Al1 Ga1 P1 Sb1 (I-4m2) / DFT (r2SCAN) / hole mass (harmonic mean over directions): 0.184 m_e / energy relative to the Pmm2 order: -0.256 meV/atom
In2AlSb2As (P3m1) / DFT (PBEsol) / density: 5.198 g/cm³ / mean distance to the nearest neighbour: 2.639 Å / lattice constant a: 4.430 Å / lattice constant c: 10.81 Å / mean distance from the Sb site to its 4 nearest neighbours: 2.753 Å
PbFCl-type SrFCl / DFT (r2SCAN) / density: 3.967 g/cm³ / mean distance to the nearest neighbour: 2.698 Å / lattice constant a: 4.127 Å / lattice constant c: 6.981 Å / mean distance from the Sr site to its 4 nearest neighbours: 2.494 Å [experiment: a = 4.11 Å (E0_1 type)]
O5 Ta2 (Pmm2), [001]–[100] shear strain: +1.5% / HSE06@PBE / calculated band gap: 3.85 eV [experiment: unstrained O5 Ta2 (phase not stated): band gap = 3.9 eV]
Ga1 In2 S9 Sc3, 2D form / HSEsol / calculated smallest direct gap: 2.686 eV
Li3Pb (Fm-3m) / DFT (r2SCAN) / lowest optical phonon at the zone centre (negative if imaginary): 194.4 cm⁻¹
Ge2 Pb3 Te5 (R-3m), biaxially strained by -1% in the (10-10) plane / PET-OMat-S (machine-learned potential) / volume: 31.6 Å³ per atom
tetrataenite (NiFe), biaxially strained by +2% in the (110) plane / DFT (LDA) / density of states within about 0.2 eV of the Fermi level: 0.804 states/eV per atom / mean Fermi velocity: 3.668 10⁵ m/s / spin polarisation near the Fermi level: -8.81 % / largest spin moment on one atom: 2.307 μB / energy relative to the unstrained cell: 6.444 meV/atom / mean in-plane stress, positive in tension: 4.638 GPa [experiment: unstrained NiFe (alloy, Fm-3m): ordered moment = 2.6 μB (for Fe, neutron diffuse scattering)]
Co3 Pt1 Si4 (Amm2), biaxially strained by +1.5% in the (010) plane / DFT (PBEsol) / net magnetic moment: 0.15 μB per atom
CrAl3O6 (R3), at 1.5 GPa / hybrid DFT (HSE06) / calculated band gap: 5.38 eV
Hf1 Se8 Zr3 (R-3m) / DFT (PBEsol) / volume: 21.1 Å³ per atom
CdS (P63mc), +1.5% uniaxial strain along [0001], other dimensions held / HSE06@PBE / calculated band gap: 2.01 eV [experiment: unstrained CdS (sphalerite, F-43m): band gap = 2.42 eV (298 K)]
Mg1 Mn1 Te2 (Pmn2_1) / DFT (PBE) (remark: not the ground state) / density: 4.166 g/cm³ / mean distance to the nearest neighbour: 2.764 Å / lattice constant a: 4.572 Å / lattice constant b: 7.852 Å / lattice constant c: 7.427 Å / mean distance from the Mn site to its 4 nearest neighbours: 2.759 Å
N1 Sc1 (P6_3mc), same cell size and shape as GaN / DFT (PBE) / calculated smallest direct gap: 3.024 eV [experiment: unstrained N1 Sc1 (rock-salt, Fm-3m): smallest direct gap = 2.1 eV]
GeSe, sheet, -2% uniaxial strain in its plane, at right angles to a shortest lattice vector / DFT (r2SCAN) / electron affinity: 3.33 eV
Mo1 S4 W1 (P-6m2), biaxially strained by +1.2% in the (0001) plane / PBEsol+SOC / hole mass (harmonic mean over directions): 0.626 m_e
Al3 Ga1 Mg1 O8 Zn1 (R3m), biaxially strained by -0.8% in the (0001) plane / DFT (PBEsol) / energy relative to the unstrained cell: 1.753 meV/atom / mean in-plane stress, positive in tension: -3.318 GPa
B1 BaS / GLLB-SC / mean electron effective mass: 0.47 electron masses
cubic Rb2MnF6, biaxially strained by -1.6% in the (111) plane / AM05 / net magnetic moment: 0.33 μB per atom
Co3Mn2S2 (R-3m) / WC / net magnetic moment: 1.04 μB per atom
rutile (TiO2), biaxially strained by -1.5% in the (001) plane / DFT (PBEsol) / volume: 10.1 Å³ per atom [experiment: unstrained TiO2 (P42/mnm): volume = 10.40 Å³/atom (diffraction)]
FeMo2 (P-3m1), P-3m1 order with 42% unlike pairs / DFT (PBEsol) / net magnetic moment: 0.70 μB per atom
O5 W1 Zr1 (Pm), (001) in-plane biaxial strain of +2%, no out-of-plane cell relaxation / GLLB-SC / hole mass (harmonic mean over directions): 2.205 m_e
RbCdF3 (Pm-3m) / DFT (PBE) / mean electron effective mass: 0.43 electron masses
MnCoAgSn (F-43m), +1.6% uniaxial strain along [111] / DFT (PBEsol) / net magnetic moment: 1.06 μB per atom
Co1 Ni1 O6 Ti2 (R3) / revPBE / net magnetic moment: 0.50 μB per atom
C16 Zr2Ni (I4/mcm), -1.5% biaxial strain in the (100) plane / DFT (PBEsol) / volume: 17.5 Å³ per atom [experiment: unstrained Zr2Ni (I4/mcm): volume = 18.32 Å³/atom (diffraction)]
alpha-MoSi2 (I4/mmm) / rSCAN / density of states at the Fermi level: 0.072 states/eV per atom
Hf3 S8 Sn1 (P2/m) / WC (remark: doubtful: it includes the strain energy of another functional's geometry) / formation energy: -1.38 eV per atom
InGa5N6 (Cm) / DFT (PBEsol) / volume: 12.0 Å³ per atom
Au1 Pt1 (P-6m2) / DFT (PBE) / bulk modulus: 187 GPa
GeSiO4 (Cmmm), -1% biaxial strain in the (001) plane / rigid-ion Morse (force field) / volume: 8.8 Å³ per atom